Computed values

Nd2Pt3P (Fmmm) by r2SCAN → shear modulus 38 GPa, Young's modulus 103 GPa
In₂Pd₂Sc (#164) by phonons alone in r²SCAN, at 300 K → mean free path of electrons at 300 K in r2SCAN 17.5 nm
CuSb (#194) by r2SCAN → phonon-limited resistivity at 300 K 12.8 μΩ cm
Lu₂O₄Sr (#63), temperature: 300 by HSE06 → lattice thermal conductivity in its best direction at 300 K by the Boltzmann equation in HSE06 11.83 W/(m K), mean lattice thermal conductivity with one isotope of each element at 300 K by the Boltzmann equation in HSE06 8.43 W/(m K), share of the heat-carrying phonons' scattering that is by four-phonon collisions at 300 K by the Boltzmann equation in HSE06 7.6 %, free path beyond which half of the heat is carried at 300 K by the Boltzmann equation in HSE06 25.6 nm, lattice thermal conductivity along a at 300 K by the Boltzmann equation in HSE06 11.83 W/(m K), lattice thermal conductivity along b at 300 K by the Boltzmann equation in HSE06 7.50 W/(m K)
Cd₉Nd₁₁Rh₄ (#65) by Meep, on r²SCAN → contrast of the mask's dense lines 93.3 %, mask's difference in best focus between two pitches 13.5 nm
Mg3HgO4 (Pmn21) by r²SCAN+rVV10 → density 5.40 g/cm³, energy above competing phases 145 meV/atom, cohesive energy 4.44 eV/atom
AgSbTe2 (R-3m) by r2SCAN → volume 28.4 Å³/atom; vs measured: AgSbTe2 (P4/mmm): volume = 27.91 Å³/atom (293 K, diffraction)
Ag₂GeHgS₃Se (#31) by r²SCAN+rVV10 → energy of formation -0.26 eV/atom
ScInS3 (R3m), temperature: 300 by r²SCAN+rVV10 → lattice thermal conductivity in its best direction at 300 K by the Boltzmann equation in r2SCAN 13.86 W/(m K), mean lattice thermal conductivity with one isotope of each element at 300 K by the Boltzmann equation in r2SCAN 10.00 W/(m K), share of the heat-carrying phonons' scattering that is by four-phonon collisions at 300 K by the Boltzmann equation in r2SCAN 9.0 %, free path beyond which half of the heat is carried at 300 K by the Boltzmann equation in r2SCAN 45.9 nm, lattice thermal conductivity along a at 300 K by the Boltzmann equation in r2SCAN 13.86 W/(m K), lattice thermal conductivity along b at 300 K by the Boltzmann equation in r2SCAN 13.86 W/(m K)
La3RhO6 (P21/c) by HSE06 → volume 14.1 Å³/atom
Sm(OH)3 (P63/m) by HSE06+D3 → volume 8.9 Å³/atom
B₆MgO₁₈SnSr₆ (#148) by r2SCAN → energy of formation -2.92 eV/atom
Br₅Cs₃Mn (#140) by r2SCAN (remark: the magnetic order is undecided) → largest atomic moment 4.33 μB, magnetisation 0.00 T, lead of parallel spins over the best other order 0.0 meV per magnetic atom
HfO₈W₂ (#15) by r²SCAN+rVV10 → density 8.10 g/cm³, energy above competing phases 32 meV/atom, cohesive energy 6.92 eV/atom
GeHLaZn (#156) by r2SCAN → electronic permittivity by r2SCAN 20.11
TaZn2Ga (P4/mmm) by r2SCAN → ratio of the second-greatest to the greatest of the three principal plasma energies 1, share of sunlight that a flat surface absorbs 49 %, transmittance of daylight through a film 10 nm thick 25 %, plasmonic quality −ε1/ε2 at 300 nm 0.00, reflectance at 300 nm 42 %, contrast of the reflectance between polarisations at 300 nm 8 points
Mg₄O₉W₂ (#15) by r²SCAN+U → bulk modulus 158 GPa
CaMoO₃ (#62) by r2SCAN → energy of formation -2.61 eV/atom; vs measured: formation enthalpy = -1238 kJ/mol
hafnon (HfO₄Si) by Boltzmann equation in r²SCAN → share of the lattice thermal conductivity that is tunnelling between modes at 300 K by the Boltzmann equation in r2SCAN 2.00 %, ratio of the best direction's lattice thermal conductivity to the worst's at 300 K by the Boltzmann equation in r2SCAN 1.15, lattice thermal conductivity in its worst direction at 300 K by the Boltzmann equation in r2SCAN 19.34 W/(m K), mean width of the phonons, as a share of their frequency, in r2SCAN at 300 K 1.0 %, mean lattice thermal conductivity in r2SCAN at 300 K 20.31 W/(m K); vs measured: thermal conductivity = 11 W/(m K) (polycrystal, 295 K)
Bi₂In₂Se₅ (#164) by r²SCAN+rVV10 → density 6.54 g/cm³, energy above competing phases 14 meV/atom, cohesive energy 3.18 eV/atom
TlGaTe2 (I4/mcm) by strained cells' levels (r²SCAN, without spin-orbit coupling) → electrons' deformation potential 3.1 eV
MoCu4Si3 (P4/mmm) by r²SCAN, from the Fermi surface → mean plasma frequency 4.74 eV
wurtzite-stannite Ag₂HgS₄Sn(010) slab by r²SCAN+rVV10 → ionization energy 5.63 eV
CsLuCdTe3 (Cmcm) by r2SCAN → density 5.92 g/cm³, energy above competing phases -9 meV/atom, cohesive energy 3.40 eV/atom; vs measured: density = 6.106 g/cm³ (orthorhombic, X-ray density)
NiP₄Si₃ (#121) by r²SCAN+rVV10 → shear modulus 70 GPa, Young's modulus 176 GPa
La2ZnTiO6 (P21/c) by HSE06 → computed band gap 4.69 eV; vs measured: band gap = 3.9 eV (powder, diffuse reflectance)
CuO₈W₂Zn (#2) by r2SCAN → lowest optical vibration at Γ 65 cm⁻¹
K₄Nb₃O₁₀ (#139) by r2SCAN → bulk modulus 114 GPa
LiMg2InTe4 (I-42m) by derived from AMSET without the carriers' screening of phonons (r²SCAN's bands fitted to HSE06's, with spin-orbit coupling), and from the phonons' Boltzmann equation (r²SCAN+rVV10) → peak figure of merit with holes at 600 K for the lattice scaled from 300 K 0.196
In₅La₃O₁₂ (#6) by r²SCANh → net moment 0.00 μB/atom
HfNi5 (F-43m) by r²SCAN, quasi-harmonic to first order → mean linear thermal expansion at 300 K by r2SCAN 10.32 10⁻⁶/K, mean linear thermal expansion from 300 to 1000 K by r2SCAN 10.9 10⁻⁶/K, mean Grüneisen parameter at 300 K by r2SCAN 1.91, thermal pressure coefficient at 300 K by r2SCAN 6.18 MPa/K
NaCl-type BaTe by HSE06 → computed band gap 2.34 eV